DFT results

In experiments on BeO (P63mc) at ambient pressure, the density is 3.01 g/cm³ (theoretical density). Within r2SCAN meta-GGA, BeO [F-43m] (at 4 GPa) is found to have an a-axis lattice constant of 3.779 Å, a density of 3.078 g cm⁻³, an average nearest-neighbour interatomic distance of 1.636 Å, a minimum first-shell coordination distance d_min of Be of 1.636 Å, a longest Be–X distance (X = first-shell neighbor) of 1.636 Å and a volume change of -1.736 %.
Within DFT (PBEsol), InGeTe2 [No. 166] (-1.5% (0001) biaxial strain) is found to have an a-axis lattice constant of 4.203 Å, a unit cell dimension c of 21.24 Å, a density of 6.786 g cm⁻³, an average nearest-neighbour interatomic distance of 2.977 Å, a minimum first-shell coordination distance d_min of Te of 2.949 Å and a longest Te–X distance (X = first-shell neighbor) of 3.060 Å.
Within DFT (PBEsol), NbVN2 [No. 44] (uniaxial strain ε = -1.2% along [001]) is found to have an a-axis lattice constant of 2.858 Å, a cell parameter along the b axis of 5.497 Å, a unit cell dimension c of 4.845 Å, a density of 7.499 g cm⁻³, an average nearest-neighbour interatomic distance of 2.113 Å and a minimum first-shell coordination distance d_min of Nb of 2.112 Å.
MgCdGe2P3As [No. 1] was studied in r2SCAN meta-GGA, where its a-axis lattice constant equals 5.788 Å, its cell parameter along the b axis equals 5.833 Å, its unit cell dimension c equals 6.779 Å, its density equals 4.082 g cm⁻³, its average nearest-neighbour interatomic distance equals 2.400 Å and its minimum first-shell coordination distance d_min of As equals 2.425 Å.
Mg2ScGe [No. 123] was studied in DFT (PBEsol), where its a-axis lattice constant equals 4.140 Å, its unit cell dimension c equals 4.445 Å, its density equals 3.623 g cm⁻³ and its average nearest-neighbour interatomic distance equals 2.927 Å.
Ga2Se2S [Cm] was studied in r2SCAN+D3(BJ), where its a-axis lattice constant equals 19.21 Å, its cell parameter along the b axis equals 3.752 Å, its unit cell dimension c equals 6.153 Å, its density equals 4.934 g cm⁻³, its average nearest-neighbour interatomic distance equals 2.377 Å and its lattice parameter β (conventional cell) equals 90.66 °.
HfZrTi2Ta4Ge4 [Amm2] was studied in r2SCAN meta-GGA, where its a-axis lattice constant equals 5.416 Å, its cell parameter along the b axis equals 5.416 Å, its unit cell dimension c equals 14.55 Å, its density equals 10.74 g cm⁻³, its average nearest-neighbour interatomic distance equals 2.712 Å and its minimum first-shell coordination distance d_min of Ge equals 2.694 Å.
Y2ScInN4 [No. 123] (+3% (001) biaxial strain) was studied in r2SCAN meta-GGA, where its a-axis lattice constant equals 4.907 Å, its unit cell dimension c equals 4.663 Å, its density equals 5.820 g cm⁻³, its average nearest-neighbour interatomic distance equals 2.332 Å, its minimum first-shell coordination distance d_min of In equals 2.332 Å and its longest In–X distance (X = first-shell neighbor) equals 2.454 Å.
Within r2SCAN meta-GGA, FePtNi [I4mm] (+2.4% biaxial strain in the (110) plane) is found to have an a-axis lattice constant of 2.681 Å, a unit cell dimension c of 10.87 Å, a density of 13.18 g cm⁻³, an average nearest-neighbour interatomic distance of 2.532 Å, a minimum first-shell coordination distance d_min of Fe of 2.479 Å and a longest Fe–X distance (X = first-shell neighbor) of 2.712 Å.
Within DFT (PBEsol), RbLi2Sb [No. 160] is found to have an a-axis lattice constant of 4.787 Å, a unit cell dimension c of 19.11 Å, a density of 2.905 g cm⁻³ and an average nearest-neighbour interatomic distance of 2.893 Å.
RbAcTe2 [P63/mmc] was studied in r2SCAN meta-GGA, where its a-axis lattice constant equals 4.866 Å, its unit cell dimension c equals 17.20 Å, its density equals 5.344 g cm⁻³ and its average nearest-neighbour interatomic distance equals 3.452 Å.
GaAl3P2Sb2 [No. 115] (uniaxial strain ε = +2% along [001]) was studied in r2SCAN meta-GGA, where its a-axis lattice constant equals 4.095 Å, its unit cell dimension c equals 11.79 Å, its density equals 3.832 g cm⁻³, its average nearest-neighbour interatomic distance equals 2.498 Å, its minimum first-shell coordination distance d_min of P equals 2.431 Å and its longest P–X distance (X = first-shell neighbor) equals 2.436 Å.
As measured, unstrained Li2O (CaF2 type, Fm-3m) has a density of 2.013 g/cm³. Within r2SCAN meta-GGA, anticotunnite Li2O (+2.4% (001) biaxial strain) is found to have an a-axis lattice constant of 5.176 Å, a cell parameter along the b axis of 3.164 Å, a unit cell dimension c of 5.741 Å, a density of 2.111 g cm⁻³, an average nearest-neighbour interatomic distance of 1.937 Å and a minimum first-shell coordination distance d_min of Li of 1.932 Å.
Within r2SCAN meta-GGA, ordered In0.25Ga0.75N [No. 25] is found to have an a-axis lattice constant of 3.256 Å, a cell parameter along the b axis of 6.553 Å, a unit cell dimension c of 4.622 Å, a density of 6.398 g cm⁻³ and an average nearest-neighbour interatomic distance of 1.972 Å.
Within r2SCAN meta-GGA, MgAu2Al [No. 123] is found to have an a-axis lattice constant of 4.459 Å, a unit cell dimension c of 3.348 Å, a density of 11.11 g cm⁻³ and an average nearest-neighbour interatomic distance of 2.788 Å.
Within HSE06 hybrid DFT, In4Ga2P3As3 [P3m1] (at 3 GPa) is found to have an a-axis lattice constant of 4.085 Å, a unit cell dimension c of 20.12 Å, a density of 5.234 g cm⁻³, an average nearest-neighbour interatomic distance of 2.459 Å, a minimum first-shell coordination distance d_min of In of 2.510 Å and a longest In–X distance (X = first-shell neighbor) of 2.602 Å.
Within HSE06+D3, LuScTe2BrCl [No. 25] (+1.5% (001) biaxial strain) is found to have an a-axis lattice constant of 4.070 Å, a cell parameter along the b axis of 5.993 Å, a unit cell dimension c of 8.047 Å, a density of 4.995 g cm⁻³, an average nearest-neighbour interatomic distance of 2.760 Å and a minimum first-shell coordination distance d_min of Lu of 2.761 Å.
Within r2SCAN meta-GGA, CuZr2 [No. 12] (at p = 7.5 GPa) is found to have an a-axis lattice constant of 10.36 Å, a cell parameter along the b axis of 3.179 Å, a unit cell dimension c of 8.022 Å, a density of 7.437 g cm⁻³, an average nearest-neighbour interatomic distance of 2.615 Å and a minimum first-shell coordination distance d_min of Zr of 2.649 Å.
TiGeO4 [No. 119] (-1% (001) biaxial strain) was studied in r2SCAN meta-GGA, where its a-axis lattice constant equals 3.671 Å, its unit cell dimension c equals 9.740 Å, its density equals 4.667 g cm⁻³, its average nearest-neighbour interatomic distance equals 1.893 Å, its minimum first-shell coordination distance d_min of Ti equals 1.912 Å and its longest Ti–X distance (X = first-shell neighbor) equals 2.023 Å.
When unstrained SnO2 (P42/mnm) is measured, the density is 6.95 g/cm³ (298 K). When unstrained SnO2 (tetragonal, P42/mnm) is measured, a = 4.738, c = 3.187 Å. rutile SnO2 (-1% (110) biaxial strain) was studied in r2SCAN meta-GGA, where its a-axis lattice constant equals 4.752 Å, its unit cell dimension c equals 3.176 Å, its density equals 6.981 g cm⁻³, its average nearest-neighbour interatomic distance equals 2.049 Å, its minimum first-shell coordination distance d_min of Sn equals 2.039 Å and its longest Sn–X distance (X = first-shell neighbor) equals 2.065 Å.
Sc6AlN7 [No. 148] was studied in r2SCAN meta-GGA, where its a-axis lattice constant equals 8.314 Å, its unit cell dimension c equals 7.699 Å, its density equals 4.267 g cm⁻³ and its average nearest-neighbour interatomic distance equals 2.188 Å.
When S (rhombic α, Fddd) at ambient pressure is measured, the density is 2.07 g/cm³ (293 K). S [Cmme] (at 0.5 GPa) was studied in HSE06+D3, where its a-axis lattice constant equals 3.832 Å, its cell parameter along the b axis equals 9.842 Å, its unit cell dimension c equals 5.212 Å, its density equals 2.167 g cm⁻³, its average nearest-neighbour interatomic distance equals 1.860 Å and its minimum first-shell coordination distance d_min of S equals 1.860 Å.
CsNa2SbSe4 [No. 121] was studied in r2SCAN meta-GGA, where its a-axis lattice constant equals 7.693 Å, its unit cell dimension c equals 9.179 Å, its density equals 3.770 g cm⁻³, its average nearest-neighbour interatomic distance equals 2.748 Å and its average nearest-neighbor distance for selenium atoms equals 2.488 Å.
HfTi2N2 [No. 12] was studied in r2SCAN meta-GGA, where its a-axis lattice constant equals 5.155 Å, its cell parameter along the b axis equals 9.607 Å, its unit cell dimension c equals 3.118 Å, its density equals 8.159 g cm⁻³, its average nearest-neighbour interatomic distance equals 2.098 Å and its N–neighbour distance averaged over the 6 closest atoms equals 2.129 Å.
Experiment gives unstrained Ni3In2Se2 (R-3m) a = 5.42, c = 14.214 Å (powder XRD). Ni3In2Se2 [R-3m] (-2.25% biaxial strain in the (11-20) plane) was studied in r2SCAN meta-GGA, where its a-axis lattice constant equals 5.359 Å, its unit cell dimension c equals 13.84 Å, its density equals 7.980 g cm⁻³, its average nearest-neighbour interatomic distance equals 2.387 Å, its minimum first-shell coordination distance d_min of Ni equals 2.246 Å and its longest Ni–X distance (X = first-shell neighbor) equals 2.261 Å.
Measurements on unstrained Ge3N4 (α, P31c) find a = 8.196, c = 5.93 Å and a density of 5.25 g/cm³. α-Ge3N4 (uniaxial strain ε = +1.2% along [11-20]) was studied in r2SCAN meta-GGA, where its a-axis lattice constant equals 8.216 Å, its unit cell dimension c equals 5.925 Å, its density equals 5.212 g cm⁻³, its average nearest-neighbour interatomic distance equals 1.834 Å, its minimum first-shell coordination distance d_min of Ge equals 1.824 Å and its longest Ge–X distance (X = first-shell neighbor) equals 1.853 Å.
Within r2SCAN meta-GGA, Nb2VAu2 [No. 139] is found to have an a-axis lattice constant of 3.309 Å, a unit cell dimension c of 15.33 Å, a density of 12.48 g cm⁻³ and an average nearest-neighbour interatomic distance of 2.779 Å.
Within r2SCAN meta-GGA, Sr2Ru4Ge2AsP [No. 38] is found to have an a-axis lattice constant of 5.961 Å, a cell parameter along the b axis of 5.958 Å, a unit cell dimension c of 10.62 Å, a density of 7.312 g cm⁻³, an average nearest-neighbour interatomic distance of 2.540 Å and a minimum first-shell coordination distance d_min of Ge of 2.426 Å.
Within r2SCAN meta-GGA, Cd4ZnTe5 [Imm2] is found to have an a-axis lattice constant of 4.564 Å, a cell parameter along the b axis of 22.89 Å, a unit cell dimension c of 6.473 Å, a density of 5.663 g cm⁻³ and an average nearest-neighbour interatomic distance of 2.763 Å.
YZn2Al2 [No. 139] was studied in DFT (PBEsol), where its a-axis lattice constant equals 4.054 Å, its unit cell dimension c equals 10.85 Å, its density equals 5.094 g cm⁻³ and its average nearest-neighbour interatomic distance equals 2.579 Å.
In experiments on unstrained HfSe2 (CdI2 type, P-3m1), a = 3.748 Å. In experiments on unstrained HfSe2 (P-3m1), the density is 7.46 g/cm³. CdI2-type HfSe2 (uniaxial strain ε = -2% along [0001]) was studied in r2SCAN+D3(BJ), where its a-axis lattice constant equals 3.750 Å, its unit cell dimension c equals 6.074 Å, its density equals 7.553 g cm⁻³, its average nearest-neighbour interatomic distance equals 2.661 Å, its minimum first-shell coordination distance d_min of Se equals 2.661 Å and its longest Se–X distance (X = first-shell neighbor) equals 2.661 Å.
Within r2SCAN meta-GGA, ScPdCuGe2 [No. 119] (-2.4% (001) biaxial strain) is found to have an a-axis lattice constant of 3.841 Å, a unit cell dimension c of 10.85 Å, a density of 7.474 g cm⁻³, an average nearest-neighbour interatomic distance of 2.521 Å, a minimum first-shell coordination distance d_min of Ge of 2.368 Å and a longest Ge–X distance (X = first-shell neighbor) of 2.454 Å.